Computed values

According to PBEsol, ZrTiGe (P4/nmm) has a volume of 17.6 Å³/atom.

According to optPBE-vdW, ZrTiPd (P4/nmm) has a volume of 18.3 Å³/atom.

According to WC, cubic LiNbRhIn (F-43m, cubic) has a volume of 15.5 Å³/atom.

At the PBEsol level, NaCuSe (Cmcm) shows a volume of 21.3 Å³/atom. In the lab, NaCuSe (P4/nmm) shows a volume of 19.11 Å³/atom (diffraction).

According to r²SCAN, hexagonal ZrTiAs2 (P6_3mc, hexagonal) has a volume of 18.9 Å³/atom.

At the SevenNet-0 (machine-learned potential) level, orthorhombic ZrIrCu (Cmcm, orthorhombic) (under an applied pressure of 5 GPa) shows a volume of 16.1 Å³/atom.

According to HSE06, trigonal Pt2CuAl3 (P-3m1, trigonal) has a volume of 14.0 Å³/atom.

According to r2SCAN-L, tetragonal Cd3Ir2Ag (P4/mmm, tetragonal) has a volume of 17.6 Å³/atom.

At the SCAN+rVV10 level, K2Li2TiTe4 (C222) shows a volume of 32.4 Å³/atom.

At the r²SCAN level, AlBP2 (R3m) shows a volume of 16.0 Å³/atom.

According to PET-OMat-S (machine-learned potential), MgY3N (Pmmm) has a volume of 23.7 Å³/atom.

At the PET-OMat-S (machine-learned potential) level, tetragonal Ge2SSe (I-42d, tetragonal) (remark: doubtful: it relaxed to a cell whose proportions differ from the given one's by over 8%) shows a volume of 28.6 Å³/atom.

According to BLYP, trigonal MgYIr2Ga2 (P-3m1, trigonal) has a volume of 19.0 Å³/atom.

According to PET-OMAD-S (machine-learned potential), cubic Co3NiSi8 (Pm-3m, cubic) has a volume of 12.6 Å³/atom.

At the PBEsol level, hexagonal IrGa (P6_3/mmc, hexagonal) shows a volume of 15.7 Å³/atom. When IrGa (Pm-3m) is measured, the volume is 13.55 Å³/atom (diffraction).

At the PET-OMat-S+D3(BJ) (machine-learned potential) level, rhombohedral CsBrF6 (R-3m, rhombohedral) (biaxially strained by +0.75% in the (11-20) plane) shows a volume of 19.4 Å³/atom. As measured, unstrained CsBrF6 (R-3) has a volume of 17.48 Å³/atom (diffraction).

At the PBEsol level, ZnSc2O4 spinel shows a volume of 11.7 Å³/atom.

According to LDA, cubic FeZn (Pm-3m, cubic) has a volume of 11.3 Å³/atom.

According to r²SCAN, monoclinic In2GaP2Bi (Cm, monoclinic) has a volume of 27.3 Å³/atom.

At the HSE03+SOC level, In2Ga2PSbAs2 (Pm) shows a volume of 26.5 Å³/atom.

At the r2SCAN+rVV10+SOC level, tetragonal Mg2Zr2Zn (I4/mmm, tetragonal) shows a volume of 20.4 Å³/atom.

At the r2SCAN+SOC level, tetragonal Li3BiS4 (I-42m, tetragonal) shows a volume of 22.4 Å³/atom.

According to GAM, tetragonal InTlBi2 (I-42d, tetragonal) has a volume of 45.7 Å³/atom.

According to optB88-vdW, rhombohedral TiNBr (R-3m, rhombohedral) (-2% uniaxial deformation along [11-20]) has a volume of 16.3 Å³/atom. Experimentally, unstrained TiNBr (Pmmn) has a volume of 18.26 Å³/atom (diffraction).

According to r²SCAN, tetragonal MgC2 (P4_2/mnm, tetragonal) (biaxially strained by +0.5% in the (001) plane) has a volume of 12.8 Å³/atom.

According to vdW-DF, rhombohedral Cd2Zn5S7 (R3m, rhombohedral) has a volume of 23.3 Å³/atom.

At the HSE06 level, cubic Rh2GaGe (Fm-3m, cubic) shows a volume of 13.8 Å³/atom.

At the HSE06 level, orthorhombic In2BiSbS6 (Pmn2_1, orthorhombic) (biaxially strained by -0.75% in the (100) plane) shows a volume of 24.5 Å³/atom.

At the AM05 level, trigonal NaGeO6I (P312, trigonal) (biaxially strained by -3% in the (0001) plane) shows a volume of 12.4 Å³/atom.

According to HSE06, Pb2Fe2OS2F2 (I4/mmm) (-3% biaxial strain in the (001) plane) has a volume of 16.3 Å³/atom.

At the LDA level, w-AlN (+1% uniaxial deformation along [0001]) shows a volume of 10.3 Å³/atom. In the lab, unstrained AlN (P63mc) shows a volume of 10.43 Å³/atom (diffraction).

At the LDA level, tetragonal Ag2CdSnTe4 (I-42m, tetragonal) shows a volume of 32.3 Å³/atom.